First-principles data

1. Ba2FeWO6 (Fm-3m): PW91 total magnetic moment per atom 0.40 Bohr magnetons per atom
2. InGaSb2 (P3m1), applied [11-20]–[1-100] shear of +3%: GGA-PBEsol E(ε) − E(0) 2.053 meV per atom, shear stress component 0.693 GPa
3. Al5P4Bi (I-4): GGA-PBE theoretical minimum vertical band gap 1.456 eV
4. PdCo2P2O8 (P2_1/c): PBE+U lattice parameter along the a axis 6.082 Å, unit-cell edge length b 4.909 Å, cell length c 10.46 Å, ∠(a, c) of the conventional cell 92.20 °
5. Al3BP4 (R3m), keeping the Al3BAs4 lattice: GGA-PBEsol hole conductivity effective mass (directional harmonic mean) 0.285 m_e
6. Sc3InN4 (I4/mmm): GGA-PBEsol relative energy vs. the C2/m ordering with 46% heteroatomic pairs 11.79 meV per atom
7. Be2V2GeO7 (P-42_1m): PBE+U total magnetic moment per atom 0.00 Bohr magnetons per atom
8. TiO2 (P3_221), -1.6% axial strain in the [1-100] direction: r²SCAN mean lateral strain ε_lat 0.588 %
9. SiGe (Ama2): GFN1-xTB (tight binding) (remark: without LO-TO splitting) top zone-centre optical mode 430 cm-1; vs experimental value: Si0.5Ge0.5 (diamond-type random alloy, Fd-3m): highest zone-centre phonon 490 cm⁻¹ (film, 300 K, Raman scattering)
10. TiTaCu2 (Pmm2): SCAN (remark: doubtful: it includes the strain energy of another functional's geometry) ΔH_f 0.18 eV/atom
11. SnZn5S6 (P3m1): HSE06+D3(BJ) theoretical minimum vertical band gap 1.350 eV
12. Ru2GeSi (P4/mmm), +1% isotropic strain within the (110) plane: r²SCAN (remark: doubtful) mean Fermi speed 8.005 10⁵ m/s
13. LaLuCO (R3m): GGA-PBE atomic volume 16.7 Å³/atom
14. TiV2NbO8 (C2/m), +1.6% isotropic strain within the (010) plane: GGA-PBEsol electronic density of states near the Fermi level (within about 0.4 eV) 0.477 states/eV per atom, electron spin polarization in an energy window around E_F 89.85 %, max. atomic spin moment m_s 1.319 μB
15. ScAl2BN4 (P3m1): LDA hole conductivity effective mass (directional harmonic mean) 0.978 m_e
16. TiWGe (P-62m): r²SCAN atomic volume 15.7 Å³/atom
17. Ni2NBr (P-6m2): GGA-PBEsol total magnetic moment per atom 0.01 Bohr magnetons per atom
18. SnGe (Pmm2), -3% axial strain in the [010] direction: GFN1-xTB (tight binding) E(ε) − E(0) 4.684 meV per atom, tension-positive uniaxial stress -1.710 GPa
19. MoCu2Al (F-43m): RPBE total magnetic moment per atom 0.40 Bohr magnetons per atom
20. PdNiAuAg (Cm): r²SCAN total magnetic moment per atom 0.22 Bohr magnetons per atom
21. CrNbSe4 (P-6m2): rVV10 (remark: doubtful) atomic volume 21.3 Å³/atom
22. BN (F-43m), at 3 GPa: GFN1-xTB (tight binding) electron effective mass 0.90 m_e
23. GeCdS2 (P4/mmm): rVV10 D_calc 4.934 g cm⁻³, average nearest-neighbor distance 2.757 Å, lattice parameter along the a axis 3.900 Å, cell length c 5.514 Å, avg. NN distance at the Ge site (6 neighbors) 2.757 Å
24. Cr4GaAlC2 (P-6m2), +1% isotropic strain within the (0001) plane: PET-MAD-S 1.6 (machine-learned potential) atomic volume 11.0 Å³/atom